{"formula": "Zn₆Pd₂Rh₄Sr₃", "sg": "I4/mmm", "xc": "r2SCAN+rVV10", "bulk modulus [GPa]": 88}
{"formula": "Ag₃Gd", "sg": "Pm3̄m", "xc": "r2SCAN", "bulk modulus [GPa]": 74}
{"formula": "KCr3O8", "sg": "P-3m1", "xc": "r2SCAN", "volume [Å³ per atom]": 15.0, "observed": "KCr3O8 (C2/m): volume = 14.89 Å³/atom (diffraction)"}
{"formula": "Fe₂MnLi₃F₁₂", "sg": "I4₁md", "xc": "HSE06", "calculated band gap [eV]": 3.46}
{"formula": "T′-La2PdO4", "sg": "I4/mmm", "xc": "HSE06", "volume [Å³ per atom]": 14.7, "observed": "volume = 14.82 Å³/atom (diffraction)"}
{"formula": "K3Te7", "sg": "Cmmm", "xc": "PBEsol", "formation energy [eV per atom]": -0.50}
{"formula": "FeTlSe₂", "sg": "Pna2₁", "xc": "r2SCAN", "volume [Å³ per atom]": 28.5, "observed": "FeTlSe2 (C2/m): volume = 25.75 Å³/atom (diffraction)"}
{"formula": "MnNaI₄", "sg": "Cc", "xc": "r2SCAN", "density [g/cm³]": 4.22, "energy above competing phases [meV/atom]": 89, "cohesive energy [eV/atom]": 2.37}
{"formula": "BaRaTl₂O₅", "sg": "Cc", "xc": "r2SCAN", "formation energy [eV per atom]": -1.73}
{"formula": "Ti₂CsO₃N", "sg": "P1̄", "xc": "r2SCAN+rVV10", "shear modulus [GPa]": 30, "Young's modulus [GPa]": 81}
{"formula": "Co4Pt", "sg": "P63/mmc", "xc": "r2SCAN", "volume [Å³ per atom]": 12.0}
{"formula": "Sn₃Pt₃ZrTh₂", "sg": "P3m1", "xc": "r2SCAN", "density [g/cm³]": 11.20, "cohesive energy [eV/atom]": 6.08}
{"formula": "Be₂ZnCl₆", "sg": "P4̄n2", "xc": "PBE", "density [g/cm³]": 2.16, "energy above competing phases [meV/atom]": 13, "cohesive energy [eV/atom]": 3.27}
{"formula": "Sr₁₃Ni₈O₄₈P₈", "sg": "C2/m", "xc": "r2SCAN+U", "density [g/cm³]": 4.46, "energy above competing phases [meV/atom]": 55, "states at Fermi level [per eV per atom]": 0.21}
{"formula": "NiLi₃F₅", "sg": "R3m", "xc": "r2SCAN+U", "net magnetic moment [μB per atom]": 0.00}
{"formula": "NbCsN₂", "sg": "I4̄2d", "xc": "r2SCAN+rVV10", "density [g/cm³]": 5.06, "energy above competing phases [meV/atom]": -226, "cohesive energy [eV/atom]": 5.34}
{"formula": "K₅Rb₂Br₇", "sg": "Immm", "xc": "r2SCAN", "calculated least direct gap [eV]": 4.78}
{"formula": "MnCa₃Li₅N₆", "sg": "P31m", "xc": "r2SCAN", "calculated band gap [eV]": 0.66}
{"formula": "Mn₃MoB₄", "sg": "Pm", "xc": "r2SCAN", "formation energy [eV per atom]": -0.45}
{"formula": "Cu₂PtTe", "sg": "I4̄", "xc": "r2SCAN", "net magnetic moment [μB per atom]": 0.00}
{"formula": "BT2 (BaTi₂O₅)", "sg": "C2", "xc": "r2SCAN", "volume [Å³ per atom]": 12.8, "observed": "volume = 12.70 Å³/atom (293 K, diffraction)"}
{"formula": "ScAlB₂O₆", "sg": "R3̄", "xc": "HSE06", "calculated least direct gap [eV]": 6.75}
{"formula": "mercuric bromoiodide (HgIBr)", "sg": "P2₁3", "xc": "HSE06", "calculated least direct gap [eV]": 3.05, "observed": "HgIBr (alloy, Cmc21): band gap = 2.7 eV (approximate absorption edge from UV-vis diffuse reflectance)"}
{"formula": "Mn₂LaSr₂O₇", "sg": "I4mm", "case": "transition: Curie", "xc": "PBE force theorem", "Curie-Weiss temperature by the force theorem [K]": 106}
{"formula": "CrAgK₃O₅", "sg": "Cmcm", "xc": "r2SCAN+U", "formation energy [eV per atom]": -1.70}
{"formula": "BiAgLi₂", "sg": "Cmcm", "xc": "HSE06", "calculated least direct gap [eV]": 0.58}
{"formula": "ReCrB", "sg": "Cmc2₁", "xc": "r2SCAN", "formation energy [eV per atom]": -0.28}
{"formula": "Sn₃CdCa₅", "sg": "R3̄m", "xc": "PBEsol", "calculated band gap [eV]": 0.00}
{"formula": "PbNdSb₂", "sg": "Pmmn", "xc": "r2SCAN+rVV10", "remark": "4f moments left out", "net magnetic moment [μB per atom]": 0.00}
{"formula": "CaSn2F6", "sg": "Pmn21", "xc": "PBE", "net magnetic moment [μB per atom]": 0.00}
{"formula": "CuCsF₆", "sg": "R3̄m", "xc": "r2SCAN", "volume [Å³ per atom]": 16.9}
{"formula": "PbCaCl₄", "sg": "I4₁/amd", "xc": "r2SCAN+rVV10", "volume [Å³ per atom]": 26.4}